1. trigonal HfTe2 (No. 164), two-dimensional crystal, 2-layer slab: LDA work function 5.0 eV
2. monoclinic TiHfGeSi3(1 0 0) slab (No. 5), 8.6 Å thick layer: r2SCAN work function 4.1 eV
3. trigonal VSe2 (No. 164), two-dimensional crystal, 1-layer: r2SCAN work function 5.0 eV [experiment: VSe2 (P-3m1): work function 5 eV (film, 1 layer, 300 K, synchrotron photoemission)]
4. WC-type NbN(11-20) slab (No. 187), 8.8 Å thick layer: PBE work function 3.6 eV [experiment: NbN (phase not stated): work function 3.92 eV]
5. MgZr2TiBi2 (Immm), (100) surface, 6.3 Å film: PBE work function 3.8 eV
6. rhombohedral PbGeCSi(11-20) slab (No. 160), 7.7 Å thick layer: PBEsol work function 4.3 eV
7. monoclinic WNbTe4 (No. 8), two-dimensional crystal, 1-layer: PBE work function 4.9 eV
8. monoclinic NiCoSi2(0 0 1) slab (No. 4), 8.9 Å thick layer: vdW-DF2 work function 4.7 eV
9. tetragonal NiS(1 0 1) slab (No. 131), 5.7 Å thick layer: LDA work function 5.5 eV
10. hexagonal Cs2GeCS(11-20) slab (No. 187), 3.6 Å thick layer: PBEsol work function 3.7 eV
11. Ti3Hf, (0001) thin film, roughly 9 Å in thickness, outermost Hf sites occupied by Zr: r2SCAN work function 4.5 eV
12. rhombohedral AlZn(11-20) slab (No. 166), 5.7 Å thick layer: PBE+D3 work function 4.3 eV
13. TiNb2MoN4 (P-6m2), (11-20) surface, 5.8 Å film: PBE work function 3.7 eV
14. Co2Fe, (0001) thin film, slab thickness ca. 12 Å, Miller indices {111} referred to the underlying cubic lattice: PBEsol work function 5.2 eV
15. orthorhombic Pt2GeSi(0 1 0) slab (No. 26), 12.0 Å thick layer: rev-vdW-DF2 work function 4.9 eV
16. monoclinic SnSi5C2(0 1 0) slab (No. 8), 8.9 Å thick layer: r2SCAN work function 4.9 eV
17. rhombohedral Mo2As2O(0001) slab (No. 166), 18.9 Å thick layer: PBEsol work function 4.8 eV
18. Ni2ZnGa, (110) film, about 8 Å thick, with Pb for the outermost Ga: LDA work function 4.3 eV
19. Be2PI (R3m), sheet, 3 layers: PBEsol+SOC (remark: doubtful) work function 5.2 eV
20. B20 CoSi(0 0 1) slab (No. 198), 8.9 Å thick layer: PBE work function 4.5 eV [experiment: CoSi (P213): work function 4.87 eV (polycrystal)]
21. FeB, (001) film, about 7 Å thick, with Ga for the outermost B: RPBE work function 4.1 eV
22. cubic GaV4S8(0 0 1) slab (No. 216), 14.6 Å thick layer: r2SCAN (remark: doubtful) work function 5.1 eV
23. orthorhombic Nb2CN(1 0 0) slab (No. 44), 6.0 Å thick layer: r2SCAN work function 4.0 eV
24. cubic Th3Y(1 1 1) slab (No. 221), 5.7 Å thick layer: r2SCAN work function 3.5 eV